Simulation summary

ScTi2Co9 [R-3m] by DFT-r2SCAN -> local magnetic moment on Sc -0.34 μ_B, local magnetic moment on Ti -0.86 μ_B
LaTaON2 [P1] by DFT-r2SCAN -> computed SOC-corrected minimum direct gap 1.64 eV [expt.: LaTaON2 (alloy, Imma): band gap 2.0 eV (optical measurement)]
LaMg11Zn [C2/m] by DFT-r2SCAN -> shortest Mg–Zn bond length 2.87 Å, Mg–Mg nearest-neighbor distance 2.89 Å, shortest La–Mg bond length 3.59 Å
La2PrNdO4Se3 [Amm2] by DFT-r2SCAN -> enthalpy of formation -3.1 eV/atom
C15H11NS [Cmc21] by DFT-HSE06 -> computed Eg 3.3 eV
Nd5O4(TeO3)2Cl3 [C2/m] by DFT-r2SCAN -> second-order elastic constant C11 145 GPa, second-order elastic constant C12 67.3 GPa, second-order elastic constant C13 26.5 GPa, second-order elastic constant C22 145 GPa, second-order elastic constant C23 22.9 GPa, second-order elastic constant C33 86.1 GPa
V3Ru [Fm-3m] by DFT-r2SCAN -> modulus of rigidity (G) 91.9 GPa, elastic modulus 245 GPa, negative ratio of transverse to axial strain 0.33, mass density 8.03 g/cm3, bulk modulus −V(∂P/∂V) 241 GPa, universal anisotropic index 0.68
ScCoC [C2/m] by DFT-r2SCAN -> magnitude of the Co quadrupole coupling constant 38.5 MHz, highest pure quadrupole resonance frequency of cobalt 7.72 MHz, electric field gradient Vzz at C 1.35 ×10²¹ V/m², carbon electric field gradient (EFG) asymmetry parameter 0.54
KAg4F7 [Cm] by DFT-r2SCAN -> number of 3p electrons per potassium atom in filled states 6.0, centre of gravity of the occupied K 3p states with respect to the top of the valence band -11.33 eV, number of 4d electrons per silver atom in filled states 9.6, centre of gravity of the occupied Ag 4d states with respect to the top of the valence band -1.79 eV, number of 2p electrons per fluorine atom in filled states 5.7, centre of gravity of the occupied F 2p states with respect to the top of the valence band -3.57 eV
Na2PdSnF8 [P-1] by DFT-HSE06 -> computed Eg 3.6 eV
La4In3Sn [I4/mmm] by DFT-r2SCAN -> orbital-resolved DOS at EF for La 5d (eV⁻¹ per La atom) 0.38, orbital-resolved DOS at EF for La 4f (eV⁻¹ per La atom) 0.097, orbital-resolved DOS at EF for In 5s (eV⁻¹ per In atom) 0.067, orbital-resolved DOS at EF for In 5p (eV⁻¹ per In atom) 0.28, orbital-resolved DOS at EF for Sn 5s (eV⁻¹ per Sn atom) 0.060, orbital-resolved DOS at EF for Sn 5p (eV⁻¹ per Sn atom) 0.32
CrNb3S6 [P6322] by DFT-r2SCAN -> plasma frequency 1.01 eV, root-mean-square Fermi velocity 2.33 ×10⁵ m/s, λ × ρ0 126 ×10⁻¹⁶ Ω m², lowest Drude plasma frequency 0.90 eV, maximum plasma energy ħω_p 1.20 eV, electrical resistivity times electron mean free path (ρ·λ) for transport along the best axis 92.3 ×10⁻¹⁶ Ω m²
YbTaRu2 [P4/mmm] by DFT-r2SCAN -> magnitude of the Ru quadrupole coupling constant 24.0 MHz, highest pure quadrupole resonance frequency of ruthenium 7.21 MHz
SrLa3Co8P8 [P4/mmm] by DFT-r2SCAN -> plasma frequency 3.82 eV, root-mean-square Fermi velocity 4.09 ×10⁵ m/s, λ × ρ0 15.1 ×10⁻¹⁶ Ω m², lowest Drude plasma frequency 2.69 eV, maximum plasma energy ħω_p 4.27 eV, electrical resistivity times electron mean free path (ρ·λ) for transport along the best axis 12.1 ×10⁻¹⁶ Ω m²
RbCa2IO6 [Pnnm] by DFT-r2SCAN -> b-axis hole mass mh,b 7.2 m_0, effective hole mass along the crystallographic c axis 8.1 m_0, mh* (∥ a) 19 m_0
Sr2RhSn8 [P4/mmm] by DFT-r2SCAN -> incompressibility 56 GPa
C12H16INO2S [P21] by r2SCAN+rVV10 -> shortest C–H bond length 1.08 Å, C–C nearest-neighbor distance 1.39 Å, shortest O–S bond length 1.44 Å, shortest C–N bond length 1.48 Å, shortest C–I bond length 2.17 Å
CuRhCl4 [P-1] by r2SCAN+rVV10 -> average Bader charge of Cu 0.74 e, average Bader charge of Rh 0.97 e, average Bader charge of Cl -0.43 e
Hg3AsSe4Br [P63mc] by r2SCAN+rVV10 -> hydrostatic pressure coefficient of the energy gap -50.3 meV/GPa, computed volume deformation potential of the band gap aV 1.34 eV, computed slope of the minimum direct gap vs. ln(V/V0) -0.36 eV, bulk modulus −V(∂P/∂V) 26.6 GPa
ThCr2B6 [Immm] by DFT-r2SCAN -> average volume of thorium atoms by Bader partitioning 17.9 Å3, average volume of chromium atoms by Bader partitioning 8.7 Å3, average volume of boron atoms by Bader partitioning 8.3 Å3
CaAu6In [Pm-3] by DFT-r2SCAN -> ε″ (interband, 0.5 eV) 54, ε″ (interband, 0.75 eV) 44, ε″ (interband, 1 eV) 39, ε″ (interband, 1.25 eV) 41, ε″ (interband, 1.5 eV) 22, ε″ (interband, 2 eV) 11
RbZn4As3 [P4/mmm] by DFT-r2SCAN -> electron DOS mass mde 0.57 m_0, NC (300 K) 1.1e+19 per cm³, spacing of the two lowest CBs 1.01 eV, hole eff. mass 0.51 m_0, valence band DOS mass 2.4 m_0, 300 K effective density of valence-band states NV 9.3e+19 per cm³
ScHfFeCo [P4mm] by DFT-r2SCAN -> ε″ (interband, 3 eV) 20, ε″ (interband, 5 eV) 11
CsPuGeTe3 [P21/m] by r2SCAN+rVV10 -> volume 39 Å3/atom